First-principles data

| formula | space group | theory | electronic contribution to the dielectric constant from r2SCAN | experiment |
|---|---|---|---|---|
| hexagonal potassium hexafluorogermanate | P6$_3$mc, hexagonal | r²SCAN | 1.99 | - |
| lutetium oxyselenide (Lu$_2$O$_2$Se) | P$\bar{3}$m1, trigonal | r²SCAN | 5.24 | - |
| 1T-tin diselenide | - | r²SCAN | 9.21 | electronic permittivity 10.7 (in the basal plane) |
| Hf3GeO8 | P2/c | r²SCAN | 4.57 | - |
| LiSbTe$_2$ | R$\bar{3}$m, rhombohedral | r²SCAN | 17.23 | - |
| AlKTe$_2$ | I4/mcm, tetragonal | r²SCAN | 5.71 | - |
| Ag$_3$K$_3$P$_2$ | R$\bar{3}$m, rhombohedral | r²SCAN | 6.83 | - |
| BiSr2Cs2As | #99 | r²SCAN | 5.79 | - |
| Ba$_2$Cs$_2$SnTe | P2$_1$/m, monoclinic | r²SCAN | 8.22 | - |
| Rb2MgCl4 | I4/mmm | r²SCAN | 2.51 | - |
| FeOCl-type zirconium nitride iodide | - | r²SCAN | 5.84 | - |
| In3Te4Cl | Cm | r²SCAN | 7.25 | - |